DFT results

Q: What does PBE+D3(BJ) give for Hf2Zr2SnS10 (P-3m1)?
A: The length of lattice vector a is 3.626 angstrom and the c is 28.77 angstrom.

Task: estimate the DFT-PBE result for a Cu_Zn center in tetragonal Li₆ZnO₄ (P4₂/nmc, no. 137) (substitution level 1/4).
Answer: total spin magnetic moment of the cell 1 μ_B and highest spin moment of any atom 0.561 μ_B

Task: estimate the DFT-PBE result for a (100) slab of monoclinic CsVAs₂Te₇ (C2, no. 5) (10.6 Å thick layer).
Answer: highest spin moment of any atom 1.220 μ_B

Q: What does DFT-PBEsol give for tetragonal Li₂HfVO₄ (P4/mmm, no. 123)?
A: The heat of formation is -2.56 eV per atom.

Task: estimate the DFT-PBEsol result for a neutral Cu vacancy in L10 NiCu (P4/mmm) (32-atom cell, Ni-rich).
Answer: formation enthalpy 1.84 eV

As measured, undoped Ta2O5 (Amm2) has a band gap of 4.0 eV (powder, diffuse reflectance).
Task: estimate the HSE06@PBE result for P substituting for O (site 3 of 3) in Ta2O5 (Cmmm) (10% P).
Answer: calculated widest band gap in the vicinity of the Fermi level 1.821 eV, calculated HOMO-LUMO gap 1.821 eV, total spin magnetic moment of the cell 1 μ_B and highest spin moment of any atom 0.312 μ_B

Task: estimate the DFT-PBE result for a (100) slab of orthorhombic Co₂NiSi₆ (Immm, no. 71) (7.6 Å thick layer).
Answer: surface formation energy 1.58 J/m2

Task: estimate the DFT-PBEsol result for the (11-20) surface of CuPt-ordered Ga2AsSb (R3m) (6.3 Å film).
Answer: electron work function 4.81 eV

Q: What does PET-OMat-S (machine-learned potential) give for orthorhombic CdAlCrS₄ (Imma, no. 74)?
A: The heat of formation is -0.84 eV per atom.

Task: estimate the DFT-PBEsol result for a sheet of As2Se3.
Answer: CBM depth below vacuum 3.80 eV

Q: What does DFT-PBE give for Na2Li4CdCl8 (I4/mmm)?
A: The Debye temperature from elastic constants is 267.6 K.

Q: What does HSE06@PBE give for a (110) slab of tetragonal RhTaO₄ (I4₁md, no. 109) (7.1 Å thick layer)?
A: The ionization energy is 7.59 eV.